Task: estimate the PBEsol+U result for rhombohedral perovskite PrNiO3.
Answer: net magnetization 0.60 μB per atom

Q: What does PET-MAD-S 1.6 (machine-learned potential) give for LaYSeP (R3m)?
A: The lowest zone-center optical phonon frequency (negative if imaginary) is 105.7 1/cm.

Task: estimate the PBEsol result for Hg2Mn2S3Te (Pm).
Answer: cell volume per atom 22.7 Å3/atom

Q: What does HSE06 give for BeInAlTeSe3 (P1) (remark: doubtful: it includes the strain energy of another functional's geometry)?
A: The ΔH_mix relative to BeInAlSe4 (I-4) and BeInAlTe4 (I-4) is 11.44 meV/atom.

Task: estimate the r2SCAN result for the francium cesium scandium fluoride FrCs2ScF6 (I4/m) (remark: doubtful: the cell and its end members may not have kept one structure).
Answer: ΔH_mix relative to Fr3ScF6 (I4/m) and Cs3ScF6 (I4/m) 8.349 meV/atom

Task: estimate the PBEsol result for wurtzite AlN (P63mc) (+1.5% shear strain between [0001] and [1-100]).
Answer: strain energy 0.817 meV/atom and shear stress 1.673 GPa

Q: What does EAM (force field) give for intermetallic FePt2Ni (P4/mmm) (under biaxial strain of +1% in the (001) plane) (remark: without LO-TO splitting)?
A: The highest-frequency Γ mode without LO–TO splitting is 240 1/cm.

Task: estimate the r2SCAN result for AlB3N4 (P-4m2) (at a pressure of 12 GPa).
Answer: length of lattice vector a 2.639 Å, cell length c 7.685 Å, calculated density 3.582 g/cm3, average distance from each atom to its closest neighbor 1.608 Å, min. B–1NN distance 1.579 Å and maximum first-shell bond length around boron 1.588 Å

Task: estimate the r2SCAN result for A15 Mo3Ir (at a pressure of 5 GPa).
Answer: lowest zone-center optical phonon frequency (negative if imaginary) 89.15 1/cm

Task: estimate the r2SCAN result for the rubidium potassium gold arsenide RbKAuAs (Amm2).
Answer: lowest zone-center optical phonon frequency (negative if imaginary) 41.21 1/cm

Task: estimate the HSE06 result for GeCu2O4 (C2/c).
Answer: calculated minimum direct band gap 3.772 eV and largest local spin magnetic moment μ_spin 0.762 Bohr magnetons
As measured, GeCu2O4 (I41/amd) has an ordered moment of 0.89 μB (for Cu, 2 K, neutron powder diffraction).

Q: What does SG4 give for BeZnS2 (Pmn21)?
A: The orientationally averaged electronic relative permittivity εr,∞ is 5.781 and the isotropically averaged refractive index n(λ → ∞) is 2.404.